Simulation summary

1. MgGa2SnO6 (P-3m1): r²SCAN+rVV10 hole effective mass m_h* harmonically averaged over directions 1.275 m0
2. 1T-VTe₂: rVV10 (remark: without LO-TO splitting) highest-frequency Γ mode without LO–TO splitting 248 1/cm
3. TiAs₂O₆ClF (P3): GW (G₀W₀@HSE06) theoretical VBM–CBM gap 6.46 eV
4. kotulskite (PdTe): LDA theoretical VBM–CBM gap 0.00 eV [experiment: band gap = 0 eV (a metal, no gap)]
5. Ba2RuInO6 (Fm-3m), +1.5% biaxial strain in the (111) plane: r²SCAN+D3(BJ)-ATM (remark: not the ground state) net magnetization 0.30 μ_B/atom
6. Ag3Tl2BiO6 (C2/m): PBEsol compression modulus 100 GPa
7. Pb2SiO4 (I4/mmm): RPA@r²SCAN ΔE_f -1.83 eV/atom [experiment: Pb2SiO4 (phase not stated): formation enthalpy = -1363.1 kJ/mol (298 K)]
8. BaSb₂O₆ (Pbam): N12 theoretical min. direct gap 1.715 eV
9. Ba2SSe (R-3m), -2.4% uniaxial strain along [0001]: HLE16 theoretical min. direct gap 3.580 eV
10. InAuNiSn (P3m1): PET-OMat-S (machine-learned potential) compression modulus 86 GPa
11. Hg₂Mg₂S₃Se (Pmm2): PET-MAD-S 1.6 (machine-learned potential) volume per atom 25.2 Å³/atom
12. Mg₂Cd₂SSe₃ (P3m1), +2% (11-20) biaxial strain: WC theoretical min. direct gap 1.008 eV